- Li3Hg [Fm-3m], -0.8% biaxial strain in the (110) plane: GGA-PBEsol V/N 16.9 Å³/atom [experiment: unstrained Li3Hg (Fm-3m): volume 17.65 Å³/atom (diffraction)]
- Ni4ZnO5 [Immm], -0.75% biaxial strain in the (001) plane: rigid-ion Morse (force field) strain energy 1.269 meV/atom, mean in-plane stress (negative in compression) -2.989 GPa
- ScGaP2O8 [P-4], -2% biaxial strain in the (001) plane: HSEsol computed VBM–CBM gap 6.84 eV
- Mg5Co9As7 [P-6]: PET-OMat-S (machine-learned potential) lowest zone-center optical phonon frequency (negative if imaginary) 72.83 cm⁻¹
- wurtzite aluminium arsenide [P6_3mc], -3% biaxial strain in the (10-10) plane: SevenNet-l3i5+D3(BJ) (machine-learned potential) strain energy 16.30 meV/atom, mean in-plane stress (negative in compression) -3.868 GPa
- lithium formate monohydrate (LiCH3O3), -1.5% biaxial strain in the (001) plane: r²SCAN+rVV10 lowest zone-center optical phonon frequency (negative if imaginary) 43.54 cm⁻¹
- W3MoO12 [P4/mmm], +1% biaxial strain in the (001) plane: SevenNet-0 (machine-learned potential) strain energy 5.183 meV/atom, mean in-plane stress (negative in compression) 5.634 GPa
- GeCrTe3 [R-3], -1% biaxial strain in the (0001) plane: SevenNet-l3i5+D3(BJ) (machine-learned potential) V/N 26.9 Å³/atom [experiment: unstrained GeCrTe3 (R-3): volume 27.36 Å³/atom (270 K, diffraction)]
- Ti3Hf2C2N3 [R3m]: GGA-PBE V/N 10.8 Å³/atom
- Sn2S3Se [Imm2]: PET-OMat-S (machine-learned potential) V/N 25.1 Å³/atom
- Ca2Zn3O5 [R3m]: PBEsol+D3(BJ) computed lowest direct band-gap energy E_dir 1.274 eV
- FeNbTe4 [Pm], +1.5% biaxial strain in the (001) plane: rev-vdW-DF2 a-axis lattice constant 6.326 Å, unit-cell parameter b 3.693 Å, unit-cell parameter c 12.77 Å, mass per unit volume 7.339 g/cm^3, average nearest-neighbor distance 2.659 Å, distance from iron to the closest atom in its first coordination shell 2.479 Å